compound & space group & case & theory & remark & V/N [Å^3/atom] & measured \\
\hline
Ba$_2$SrTi$_3$O$_9$ & Cmmm, orthorhombic & uniaxial strain ∥ [100]: +2.4% & r2SCAN & - & 12.7 & - \\
CsPbBr2I & P4/mmm & - & PBEsol & - & 43.5 & - \\
Bi3Se4 & R-3m & +0.8% uniaxial strain along [11-20] & GFN1-xTB (tight binding) & - & 25.8 & unstrained Bi3Se4 (R-3m): volume = 29.67 Å³/atom (diffraction) \\
KI (potassium iodide) & Pm$\bar{3}$m, cubic & - & PET-OMAD-S (machine-learned potential) & - & 37.8 & KI (Fm-3m): volume = 43.78 Å³/atom (diffraction) \\
PbSiC$_2$ & P3m1, trigonal & - & PBE & - & 14.4 & - \\
ordered Ge$_{0.5}$Si$_{0.5}$C & P$\bar{6}$m2, hexagonal & - & rev-vdW-DF2 & - & 15.1 & - \\
MnFe$_5$ & P$\bar{3}$m1, trigonal & (0001) biaxial strain, ε = +0.75% & MEAM (force field) & - & 11.9 & - \\
ordered W$_{0.25}$Mo$_{0.75}$S$_2$ & P$\bar{6}$m2, hexagonal & - & r2SCAN+rVV10 & - & 18.1 & - \\
YInAlN$_3$ & Imm2, orthorhombic & - & PBEsol & - & 11.8 & - \\
AuVO2 & R-3m & - & PBE & doubtful & 15.5 & - \\
Sc$_5$C$_3$N & P6$_3$mc, hexagonal & at p = 1.5 GPa & MACE-MPA-0 (machine-learned potential) & - & 15.0 & - \\
tetragonal perovskite barium metatitanate & - & - & PBEsol & - & 12.8 & volume = 12.85 Å³/atom (diffraction) \\
Ba$_2$BiNbO$_6$ & P4/mmm, tetragonal & at p = 8 GPa & LDA & - & 14.7 & - \\
ordered BaZr$_{0.5}$Ti$_{0.5}$O$_3$ & P4/mmm, tetragonal & (110) biaxial strain, ε = -1.5% & rigid-ion Morse (force field) & - & 13.5 & - \\
Sc$_2$AlN$_3$ & C2/m, monoclinic & - & WC & - & 10.4 & - \\
BaAg2Ga & R-3m & - & PBEsol & - & 25.7 & - \\
h-magnesium monoxide & P6$_3$/mmc, hexagonal & - & PBEsol & - & 11.1 & MgO (Fm-3m): volume = 9.28 Å³/atom (77 K, diffraction) \\
SrPt$_2$As$_2$ & P4/nmm, tetragonal & - & optB88-vdW & - & 21.0 & - \\
GaAlAs2 & P3m1 & - & r2SCAN & - & 22.8 & - \\
Li$_2$SrTa$_2$Te$_7$ & I4/mmm, tetragonal & - & PBE & - & 29.5 & - \\
ScAlP$_2$ & P3m1, trigonal & at p = 4 GPa & PET-OMAD-S (machine-learned potential) & - & 21.8 & - \\
NaBiTi$_2$O$_6$ (BNT) & Fm$\bar{3}$m, cubic & - & r2SCAN & - & 11.5 & - \\
Si$_2$GeO$_6$ & C222, orthorhombic & uniaxial strain ∥ [100]: +1.6% & rigid-ion Morse (force field) & - & 15.0 & - \\
pyrite-type iridium(IV) oxide & - & - & revPBE & - & 10.0 & IrO2 (P42/mnm): volume = 10.68 Å³/atom (diffraction) \\